First-principles data

LiH (space group Fm-3m)
functional: DFT (PBEsol)
mean high-frequency relative permittivity: 4.716
polarization-averaged long-wavelength refractive index: 2.172
birefringence n$_∥$ − n$_⊥$ relative to the optic axis: 0.000
experiment: electronic permittivity = 3.6 (NaCl type, infrared reflectivity oscillator fit), refractive index = 1.9 (prism indices at 436-589 nm extrapolated to infinite wavelength)

monoclinic MgHg$_3$Te$_4$ (space group Pm)
functional: r²SCANh
calculated smallest direct gap: 0.679 eV

orthorhombic Ag$_7$In$_5$ (space group Imm2), uniaxial [100] strain of +2.4%, laterally clamped
functional: DFT (PBEsol)
average nearest-neighbor distance ⟨d$_{NN}$⟩: 2.894 Å
shortest Ag–neighbor distance in the first coordination shell: 2.879 Å
maximum first-shell Ag–neighbour separation r$_{max}$: 3.219 Å

orthorhombic Fe$_2$Co$_3$Pt$_3$ (space group Pmmm)
functional: DFT (PBEsol)
remark: doubtful: it includes the strain energy of another functional's geometry
formation energy per atom: -0.10 eV atom⁻¹

LuNbSi2 (space group Pmc21), on the lattice of ScNbSi2
functional: r²SCAN+SOC
density of states within about 0.2 eV of the Fermi energy: 0.214 states/eV per atom

trigonal YScInN$_3$ (space group P3m1)
functional: DFT (PBEsol)
average electron effective mass: 0.46 m_e

Cd3HgS4 (space group P3m1), +1% uniaxial strain along [11-20]
functional: r2SCAN meta-GGA
atomic volume: 25.7 A^3/atom

monoclinic GaAl$_3$N$_4$ (space group Pm), biaxial ε$_∥$ = -1%, (010) plane
functional: DFT (PBEsol)
average electron effective mass: 0.28 m_e

wurtzite MgTe, uniaxial [0001] strain of +2.4%, laterally clamped
functional: DFT (PBE)
lowest optical phonon frequency at Γ (imaginary shown as negative): 41.42 cm^-1
mean high-frequency relative permittivity: 5.541
polarization-averaged long-wavelength refractive index: 2.354
birefringence n$_∥$ − n$_⊥$ relative to the optic axis: 0.028

orthorhombic K$_2$TaVO$_6$ (space group Amm2)
functional: DFT (PBEsol)
density ρ: 5.484 g cm⁻³
average nearest-neighbor distance ⟨d$_{NN}$⟩: 1.995 Å
length of lattice vector a: 7.592 Å
cell parameter along the b axis: 5.655 Å
lattice parameter c: 5.728 Å
avg. NN distance at the V site (6 neighbors): 1.970 Å

monoclinic TiPtS$_2$Se$_2$ (space group P2/m)
functional: GW (G0W0@PBE)
remark: doubtful: the step to a band edge, which was taken from another method's bands, may not hold here
calculated smallest direct gap: 0.966 eV

orthorhombic CSi$_3$ (space group Fmm2)
functional: PET-OMat-S (machine-learned potential)
atomic volume: 15.6 A^3/atom

rocksalt NbC (space group Fm$\bar{3}$m)
functional: DFT (PBE)
bulk modulus K: 301 GPa
experiment: bulk modulus = 281 GPa (powder, synchrotron X-ray diffraction in a diamond anvil cell to 38 GPa)

hexagonal ScHfSi (space group P6$_3$/mmc)
functional: MACE-MPA-0 (machine-learned potential)
atomic volume: 18.5 A^3/atom

monoclinic MgSnO$_2$ (space group P2$_1$/m), uniaxial [010] strain of +1%, laterally clamped
functional: DFT (PBEsol)
calculated smallest direct gap: 2.318 eV

ilmenite-type ZnMnO$_3$
functional: PBEsol+U
net magnetization: 0.00 μ_B/atom

La2ScFeO6 (space group Pm)
functional: DFT (PBEsol)
largest on-site spin moment: 3.444 μ_B

Sn2GeSi (space group P-4m2)
functional: r²SCAN+rVV10
formation energy per atom: 0.10 eV atom⁻¹

Cs4MnAs2Cl12 (space group R-3m)
functional: DFT (PBEsol)
length of lattice vector a: 7.280 Å
lattice parameter c: 35.48 Å
density ρ: 3.554 g cm⁻³
average nearest-neighbor distance ⟨d$_{NN}$⟩: 2.645 Å

Hf2Sn2Se3S5 (space group Cm), +3% shear strain between [010] and [100]
functional: optB88-vdW
E$_{strain}$: 1.912 meV per atom
τ$_{shear}$: 0.826 GPa

rhombohedral ZnCdSn$_2$O$_6$ (space group R3)
functional: MACE-MPA-0 (machine-learned potential)
G$_{VRH}$: 35.54 GPa
E$_{VRH}$: 97.64 GPa
c$_{11}$: 248.1 GPa
c$_{12}$: 124.5 GPa
c$_{13}$: 74.88 GPa
c$_{33}$: 162.1 GPa

trigonal KLiS$_2$ (space group P3m1)
functional: PBE+D3
calculated smallest direct gap: 1.381 eV

tetragonal CaNi$_2$Si$_2$ (space group I4/mmm)
functional: SevenNet-l3i5 (machine-learned potential)
remark: without LO-TO splitting
highest-frequency Γ mode without LO–TO splitting: 343 cm^-1

SnSe2O6 (space group Pa-3), +1.5% uniaxial strain along [001]
functional: DFT (PBEsol)
atomic volume: 15.6 A^3/atom